Compound & Symmetry & System & Functional & Result & experiment \\
\hline
Sc2GaN3 & Immm & at 10 GPa & DFT (PBEsol) & volume 10.3 Å³/atom & - \\
TiGePTe$_{2}$ & - & freestanding sheet, biaxially strained in plane by -2% & PET-OMat-S (machine-learned potential) & lowest optical phonon at the zone centre (negative if imaginary) 30.26 cm⁻¹ & - \\
SnMoS$_{4}$ & P$\bar{6}$m2 & - & r²SCAN+rVV10 & calculated band gap 0.23 eV & - \\
CSi$_{2}$O$_{6}$ & C222 & under an applied pressure of 2 GPa & DFT (LDA) & mean electron effective mass 0.55 m_e & - \\
BaSb2 & Pa-3 & - & DFT (PBEsol) & volume 44.0 Å³/atom & BaSb2 (P21/m): volume 35.13 Å³/atom (diffraction) \\
rhombohedral molybdenum disulphide & - & - & DFT (LDA) & shear modulus (Hill average) 49.64 GPa; Young's modulus (Hill average) 119.6 GPa; elastic constant C11 248.3 GPa; elastic constant C12 63.65 GPa; elastic constant C13 19.30 GPa & MoS2 (phase not stated): Young's modulus 270 GPa (single and few-layer) \\
CdCoS2 & R3m, no. 160 & - & DFT (PBEsol) & volume 19.5 Å³/atom & - \\
WMoSi$_{4}$ & Cmmm & under biaxial strain of +1.5% in the (100) plane & DFT (LDA) & calculated band gap 0.00 eV & - \\
Sr2HfPbO6 & P4/mmm & - & MACE-MPA-0+D3(BJ) (machine-learned potential) & volume 14.6 Å³/atom & - \\
HfMoN$_{2}$ & P$\bar{6}$ & ε = +3% along [0001], all other strain components zero & DFT (PBE) & density of states within about 0.4 eV of the Fermi level 0.209 states/eV per atom; energy relative to the unstrained cell 16.82 meV/atom; uniaxial stress, positive in tension 14.77 GPa & - \\
MgNiB & P6$_{2}$22 & - & DFT (PBE) & net magnetic moment 0.00 μB/atom & - \\
TaC (tantalum monocarbide) & P6$_{3}$/mmc & initialized in the wurtzite phase & DFT (PBE) & density of states within about 0.2 eV of the Fermi level 0.421 states/eV per atom; mean Fermi velocity 6.424 10⁵ m/s; energy relative to the P-62m structure -327.6 meV/atom & - \\
MgCdZn2Si2O8 & C2 & - & DFT (r2SCAN) & mean electron effective mass 0.37 m_e & - \\
BaMg$_{2}$P$_{2}$ & P$\bar{3}$m1 & - & DFT (PBE) & static dielectric constant 16.3 & - \\
Ba2Sn2Se3Te3 & P-6m2 & at 2 GPa & DFT (PBE) & volume 31.7 Å³/atom & - \\
Pb$_{3}$N$_{2}$P$_{2}$ & Pm & - & DFT (PBE) & formation energy 0.66 eV/atom & - \\